DFT results

SCAN run on TiN (remark: without LO-TO splitting) finished: highest zone-center phonon = 507 cm-1
PET-OMat-S (machine-learned potential) run on CdHgSSe in P3m1 (remark: without LO-TO splitting) finished: highest zone-center phonon = 241 cm-1
Tersoff (force field) run on SiGe in Pmma, orthorhombic, (100) biaxial strain, ε = +1.2% (remark: without LO-TO splitting) finished: highest zone-center phonon = 503 cm-1 [observed: Si0.5Ge0.5 (diamond-type random alloy, Fd-3m): highest zone-centre phonon = 490 cm⁻¹ (film, 300 K, Raman scattering)]
PET-MAD-S 1.6+D3(BJ) (machine-learned potential) run on In₃Ga₃AlAs₇ in R3m, rhombohedral (remark: without LO-TO splitting) finished: highest zone-center phonon = 374 cm-1
EAM (force field) run on L12 PtNi₃ (remark: without LO-TO splitting) finished: highest zone-center phonon = 287 cm-1
PET-MAD-S 1.6 (machine-learned potential) run on Ga4AlAs2Sb3 in R3m (remark: without LO-TO splitting) finished: highest zone-center phonon = 361 cm-1
DFT-PBEsol run on CaZn₅O₆ in R3, rhombohedral (remark: without LO-TO splitting) finished: highest zone-center phonon = 579 cm-1
PET-OMat-S (machine-learned potential) run on MnSnO4 in Cmmm (remark: without LO-TO splitting) finished: highest zone-center phonon = 711 cm-1